Formula	Symmetry	System	measured	Functional	Remark	V/N [Å^3/atom]
HfSiTe	P4/nmm	-	volume 21.84 Å³/atom (diffraction)	PBE+D3(BJ)	-	20.9
SiGe	R-3m	biaxially strained by -1.5% in the (11-20) plane	-	GFN1-xTB (tight binding)	-	22.7
CrMoN$_2$	P6$_3$/mmc	-	-	optB88-vdW	-	9.1
Sb$_2$S$_3$	R-3m	biaxially strained by -1.2% in the (0001) plane	unstrained Sb2S3 (Pnma): volume 24.30 Å³/atom (diffraction)	r2SCAN+D3(BJ)	-	23.9
In$_2$BSbAs$_2$	Imm2	biaxially strained by -1.5% in the (001) plane	-	PET-OMAD-S (machine-learned potential)	-	23.8
PbSnI4	R-3m	-	-	r2SCAN+rVV10	-	41.6
SnGe$_3$O$_8$	C2	-	-	SevenNet-0 (machine-learned potential)	-	16.6
YScTa$_2$O$_8$	C2	-	-	LDA	-	11.2
MnB$_2$	P6/mmm	biaxially strained by -3.6% in the (11-20) plane	unstrained MnB2 (P6/mmm): volume 7.93 Å³/atom (diffraction)	PBE	not the ground state	7.1
Ti$_2$NbN$_3$	C2/m	C2/m ordered phase, 50% dissimilar pairs	-	SevenNet-0 (machine-learned potential)	-	10.1
TiSi$_3$O$_8$	P3	-	-	CHGNet 0.3.0 (machine-learned potential)	-	18.0
NbW4C5	P-6m2	-	-	PBEsol	-	10.5
AgH$_2$OCl	Cmcm	-	-	MACE-MPA-0+D3(BJ) (machine-learned potential)	-	13.8
MgSc$_2$O$_4$	Fd-3m	-	-	PBE	-	12.3
lonsdaleite Ge	-	-	Ge (Fd-3m): volume 22.64 Å³/atom (298 K, diffraction)	SevenNet-l3i5 (machine-learned potential)	-	23.9
MgZn$_5$O$_6$	P3m1	-	-	MACE-MPA-0 (machine-learned potential)	-	12.4